Calculated properties

According to DFT-r2SCAN, Cu2Ce2O2TeSe [P4mm] has a volume of 18.9 A^3/atom. According to r2SCAN+rVV10, calcium indium telluride (CaIn2Te4) [Cccm] has a volume of 33.9 A^3/atom. According to r2SCAN+rVV10, C5H10F2N2 [C2/c] has a volume of 8.0 A^3/atom. Measurements on it find a volume of 8.59 Å³/atom (100 K, diffraction). At the r2SCAN+rVV10 level, C3H10NO5P [P21/c] shows a volume of 9.1 A^3/atom. When it is measured, the volume is 9.46 Å³/atom (293 K, diffraction). At the DFT-r2SCAN level, Ca3Pm2UN6 [C2/m] shows a volume of 15.5 A^3/atom. According to r2SCAN+rVV10, sodium calcium lanthanum selenide (NaCa2LaSe4) [P2/m] has a volume of 26.7 A^3/atom. At the DFT-r2SCAN level, LaTcO4Cl [C2/m] shows a volume of 19.3 A^3/atom. At the DFT-r2SCAN level, the Fe-Zn compound Fe13Zn3 [Amm2] shows a volume of 12.1 A^3/atom. At the DFT-r2SCAN level, sodium lead fluoride (Na3PbF6) [R3] shows a volume of 14.6 A^3/atom. According to DFT-r2SCAN, zirconium iron carbide (Zr3FeC) [Cmcm] has a volume of 17.2 A^3/atom. At the DFT-r2SCAN level, chromium manganese gallium carbide (CrMn2GaC) [P4/mmm] shows a volume of 12.2 A^3/atom. According to DFT-r2SCAN, the Zn-In compound Zn5In [C2/m] has a volume of 17.1 A^3/atom. At the DFT-r2SCAN level, the La-Sc compound La5Sc [R32] shows a volume of 35.4 A^3/atom. According to r2SCAN+rVV10, C12H12F4I2N2 [P-1] has a volume of 11.4 A^3/atom. According to r2SCAN+U, calcium titanium oxide (Ca3Ti5O12) [C2/c] has a volume of 12.5 A^3/atom. At the DFT-r2SCAN level, PbSO4 [Pnma] shows a volume of 14.6 A^3/atom. At the DFT-r2SCAN level, lanthanum tantalum oxynitride (LaTaON2) [P21/c] shows a volume of 13.2 A^3/atom. According to DFT-r2SCAN, the Mg-Rh-Al compound MgRh3Al2 [P4/mmm] has a volume of 13.7 A^3/atom. At the DFT-r2SCAN level, the Sc-Hf-Rh compound ScHf3Rh4 [Pmmm] shows a volume of 17.1 A^3/atom. According to DFT-r2SCAN, the Sc-Cu-Sn compound Sc2Cu2Sn [Cmmm] has a volume of 18.2 A^3/atom. According to DFT-r2SCAN, the La-Co-In compound La8CoIn2 [C2/m] has a volume of 31.2 A^3/atom. According to DFT-r2SCAN, Hg2GeF8 [C2/m] has a volume of 13.4 A^3/atom. At the DFT-r2SCAN level, BaZnCm2O5 [I4/mcm] shows a volume of 14.4 A^3/atom. According to DFT-r2SCAN, Rb3NaPb4 [Cmcm] has a volume of 41.9 A^3/atom. According to r2SCAN+rVV10, cesium sodium manganese sulfide (CsNaMnS3) [Cmcm] has a volume of 25.0 A^3/atom. According to DFT-r2SCAN, lithium chromium hydride (Li3CrH7) [Cm] has a volume of 7.8 A^3/atom. According to DFT-r2SCAN, strontium cobalt boride (Sr2Co5B4) [Fmmm] has a volume of 12.0 A^3/atom. At the DFT-r2SCAN level, the Ca-Y-Pt compound CaYPt2 [P4/mmm] shows a volume of 21.1 A^3/atom. According to DFT-r2SCAN, the Gd-Pd-Ga compound Gd4PdGa12 [Im-3m] has a volume of 18.8 A^3/atom. At the DFT-r2SCAN level, SnCaB2S6 [R-3] shows a volume of 21.1 A^3/atom. At the r2SCAN+rVV10 level, Cd2Rb2TeSe2 [C2/m] shows a volume of 34.7 A^3/atom. According to DFT-r2SCAN, the Hf-Mo-Fe compound HfMo2Fe9 [R-3m] has a volume of 13.2 A^3/atom.